DFT results

* TiMoCAs (#186): r2SCAN+SOC volume per atom 13.2 A^3/atom
* HgZn3OTe3 (#160): r2SCAN+D3(BJ)-ATM volume per atom 25.4 A^3/atom
* AgCN (R3m): r2SCAN+D3(BJ) (remark: doubtful: it relaxed to a cell whose proportions differ from the given one's by over 8%) volume per atom 17.0 A^3/atom
* Si3GeSn2 (#156), (0001) biaxial strain, ε = -0.75%: DFT (r2SCAN) volume per atom 24.9 A^3/atom
* La4Ni3PtZn2 (#8): DFT (r2SCAN) volume per atom 21.0 A^3/atom
* TaIr (Cmmm): DFT-PBEsol volume per atom 15.7 A^3/atom; vs expt.: TaIr (Pmma): volume 15.47 Å³/atom (diffraction)
* PdP2 (#15), -0.8% [001] uniaxial strain: hybrid DFT (HSE06) volume per atom 16.6 A^3/atom
* LiO (#136), under 6 GPa pressure: r2SCAN-L volume per atom 8.6 A^3/atom; vs expt.: LiO (P63/mmc) at ambient pressure: volume 8.37 Å³/atom (diffraction)
* BaPtZnIn (#160): DFT (r2SCAN) volume per atom 26.7 A^3/atom
* Gd3GaO (Pm-3m), -1.2% uniaxial strain along [001]: MACE-MPA-0 (machine-learned potential) (remark: not the ground state) volume per atom 21.9 A^3/atom
* MgSiPAs (#24): AM05 volume per atom 22.4 A^3/atom
* NiAs-type NbS: HISS volume per atom 15.2 A^3/atom; vs expt.: volume 15.42 Å³/atom (diffraction)